Compound & Symmetry & System & Method & Remark & Result & experimental value \\
\hline
orthorhombic CdAg₂SiS₄ & Pmn2₁, no. 31 & Ag-site Pb, site fraction 1/8 & DFT-HSE06 & - & calculated widest DOS gap near the Fermi level EF 2.094 eV; calculated energy gap between occupied and unoccupied states 0.000 eV & undoped CdAg2SiS4 (Pmn21): band gap 2.56 eV (powder, diffuse reflectance) \\
hexagonal Co₇Ge₄ & P-6m2, no. 187 & neutral Co interstitial, Co-rich limit, 33-atom supercell & PET-OMat-S (machine-learned potential) & - & E_f -0.32 eV & - \\
HBiSe2O6 & Cc & sheet, 2 layers & HSE06+D3 & - & energy of cleavage 0.23 J/m² & - \\
CuNiTe & - & (001)-oriented slab, about 12 Å thick, orientation given in the ordered crystal's axes, with iron in place of the outermost copper & DFT-PBEsol & - & magnetization M 0.57 μB per atom & - \\
CaC2-type YC₂ & - & Y-site Lu, site fraction 1/8 & PET-OMat-S (machine-learned potential) & - & substitutional energy 0.12 eV & - \\
ZrPd9Sb2 & P4/mmm & neutral Pd vacancy (site 4 of 4), 24-atom cell & DFT-r2SCAN & - & mean outward relaxation of the nearest neighbours around the defect -0.036 Å; max. displacement of host atoms 0.111 Å & - \\
Co3Pd3HfGe4 & Pm & - & rMS-RPBEl & doubtful: it includes the strain energy of another functional's geometry & ΔEf -0.42 eV per atom & - \\
tetragonal Al₂NiNb & I-4m2, no. 119 & Al-site Cd (site 2 of 2), x_Cd = 25% & MS1 & - & electronic DOS in a window of about ±0.4 eV centered on the Fermi energy 0.711 states/eV per atom & - \\